Crystal	Space group	Case	Functional	Volume [Å³ per atom]	expt.
CoNiAl₁₂	P1̄	+2.4% uniaxial strain along [001]	r2SCAN	15.2	-
Mg₂Ni₁₀As₃P	C2	+3% biaxial strain in the (010) plane	r2SCAN	13.2	-
SrCaTi₄O₈	Amm2	-	r2SCAN	11.0	-
SbAl3N2P2	P3m1	-	PBEsol	15.5	-
Pt₅S₈Se₂	P3̄m1	at 2 GPa	rev-vdW-DF2	17.7	-
Sb2O3	P63mc	-	PBEsol	13.5	Sb2O3 (Fd-3m): volume = 17.10 Å³/atom (diffraction)
C₁₀H₂CuF₁₂O₄	P1̄	at 3 GPa	rVV10	10.0	C10H2CuF12O4 (P-1) at ambient pressure: volume = 12.02 Å³/atom (100 K, diffraction)
Hf₂NbMn₃	R3̄m	-	optPBE-vdW	15.7	-